orthorhombic Bi2S3 / r2SCANh, Reuss's bound, as under hydrostatic pressure / bulk modulus 25 GPa [experiment: bulk modulus = 36.6 GPa (pressure-volume equation of state)]
BBe4 in P4/nmm / MS2 / bulk modulus 143 GPa [experiment: bulk modulus = 123 GPa (298 K, adiabatic)]
orthorhombic GaLaO3 in Pnma / DFT (PBEsol) / bulk modulus 172 GPa [experiment: bulk modulus = 172 GPa (isothermal equation of state from diffraction to 2.2 GPa)]
yttrium aluminum garnet (Al5O12Y3) / r2SCAN, Reuss's bound at 300 K / bulk modulus 180 GPa [experiment: bulk modulus = 186 GPa (garnet)]
spinel N4Sn3 in Fd-3m / rev-vdW-DF2 / bulk modulus 165 GPa [experiment: bulk modulus = 149 GPa (γ, spinel, equation of state)]
BaV2O6·H2O in P2_12_12_1 / DFT (LDA) / bulk modulus 40 GPa
trippkeite (As2CuO4) / BLYP, Reuss's bound, as under hydrostatic pressure (remark: it relaxed far from the starting structure) / bulk modulus 2 GPa
LaRu4P12 in Im-3 / LAK / bulk modulus 156 GPa [experiment: bulk modulus = 172 GPa (powder, high-pressure synchrotron XRD)]
palmierite-type O8P2Sr3 / MS2 / bulk modulus 95 GPa [experiment: bulk modulus = 89.5 GPa (powder, room-temperature synchrotron XRD in multianvil press to 20 GPa)]
B6O in R-3m / r2SCAN+D3 / bulk modulus 240 GPa [experiment: bulk modulus = 230 GPa (polycrystal)]
rhombohedral O3V2 / optB88-vdW / bulk modulus 213 GPa [experiment: bulk modulus = 165.79 GPa (α-Al2O3 type (trigonal), single crystal, 273 K, isothermal, Hill average, ultrasonic pulse)]
Cr2MgO4 in Cmcm / vdW-DF-cx / bulk modulus 195 GPa [experiment: bulk modulus = 185.4 GPa (with its pressure derivative fixed at 4, by x-ray diffraction under pressure)]
bixbyite In2O3 in Ia-3 / PET-OMat, Reuss's bound at 300 K, on a structure that the potential relaxed and DFT didn't / bulk modulus 135 GPa [experiment: bulk modulus = 194.24 GPa (cubic)]
chalcopyrite CuGaSe2 in I-42d / DFT (PBEsol) / bulk modulus 71 GPa [experiment: bulk modulus = 71 GPa (chalcopyrite)]
xenotime O4PTm / r2SCANh / bulk modulus 167 GPa [experiment: bulk modulus = 144 GPa (zircon, 300 K, high-pressure XRD)]
CrAs in Pnma / rev-vdW-DF2 / bulk modulus 94 GPa
1T-Se2Ti / optB88-vdW / bulk modulus 36 GPa
layered LiCoO2 in R-3m / MS2 / bulk modulus 163 GPa [experiment: bulk modulus = 141 GPa (layered rhombohedral (O3), powder, 300 K, high-pressure synchrotron XRD)]
β-AgI in P6_3mc / revTPSS / bulk modulus 27 GPa [experiment: bulk modulus = 24 GPa (295 K)]
orthorhombic FeSe2 / r2SCAN+D4 / bulk modulus 128 GPa [experiment: bulk modulus = 114.1 GPa (marcasite, single crystal, 298 K, third-order Birch-Murnaghan fit, K0' fixed at 4.6, single-crystal X-ray diffraction)]
tetragonal BW / PET-MAD, Reuss's bound at 300 K, on a structure that the potential relaxed and DFT didn't / bulk modulus 275 GPa [experiment: bulk modulus = 381 GPa (powder, radial X-ray diffraction in a diamond anvil cell to 36 GPa)]
BaF4Mn in Cmc2_1 / RPBE / bulk modulus 46 GPa
B12Zr in Fm-3m, on the r2SCAN structure / RPA / bulk modulus 236 GPa [experiment: bulk modulus = 234 GPa (from elastic constants measured at low temperature)]
CaZn2 in Imma / DFT (LDA) / bulk modulus 59 GPa
B4Re in P6_3/mmc / vdW-DF3-opt2, Reuss's bound, as under hydrostatic pressure / bulk modulus 306 GPa
rhombohedral AlO3Pr / DFT (PBE) / bulk modulus 184 GPa
α-Ge / MS2 / bulk modulus 74 GPa [experiment: bulk modulus = 75 GPa (diamond, single crystal, adiabatic)]
RhSb3 in Im-3 / HSE06+D3 / bulk modulus 116 GPa [experiment: bulk modulus = 95 GPa (skutterudite)]
CuMnO2 in C2/m / vdW-DF-cx / bulk modulus 120 GPa [experiment: bulk modulus = 116 GPa (monoclinic distorted delafossite, powder, synchrotron XRD in diamond anvil cell)]
CaGeO3 perovskite in Pnma / HSE06+D3 / bulk modulus 213 GPa [experiment: bulk modulus = 194 GPa (orthorhombic perovskite, single crystal, high-pressure single-crystal X-ray diffraction)]
cubic BaO3Ti / vdW-DF3-opt2 / bulk modulus 175 GPa [experiment: bulk modulus = 200 GPa (cubic perovskite)]
AlB2-type B2Cr / rev-vdW-DF2 / bulk modulus 263 GPa [experiment: bulk modulus = 240.2 GPa (single crystal, 300 K, rectangular parallelepiped resonance)]